First-principles data

Task: estimate the GGA-PBEsol result for Ca2ZnO2I2 [C2/m] (remark: without LO-TO splitting).
Answer: highest zone-center phonon 625 cm-1

Q: What does SCAN give for LiTiPdAl [F4̄3m]?
A: The hole mass (harmonic mean over directions) is 1.083 m_e.

Experiment gives unstrained Cu2GeS3 (Cc) a band gap of 1.59 eV (exciton photoluminescence).
Q: What does HSE give for copper germanium sulfide (Cu₂GeS₃) [Imm2] (under uniaxial strain of +2.4% in the [001] direction, other dimensions fixed) (remark: doubtful)?
A: The calculated smallest direct gap is 0.728 eV.

Q: What does GGA-PBEsol give for Ta₂NiIrPt₂Zn₂ [C222]?
A: The density of states within about 0.2 eV of the Fermi level is 0.609 states/eV per atom.

Task: estimate the r²SCAN+D3(BJ) result for WSeTe [C2/m] ((100) biaxial strain, ε = -2%) (remark: without LO-TO splitting).
Answer: highest zone-center phonon 299 cm-1

Q: What does GGA-PBEsol give for Cu2ZnSnS4 [I-42m] (+0.75% uniaxial strain along [100])?
A: The lowest optical phonon at the zone centre (negative if imaginary) is 72.68 cm⁻¹.

Q: What does rVV10 give for TlSbS₃ [Cmc2₁]?
A: The formation energy is -0.3 eV/atom.

Q: What does PBEsol+D3(BJ) give for AgZn2InO4 [I-42m]?
A: The volume is 14 Å³/atom.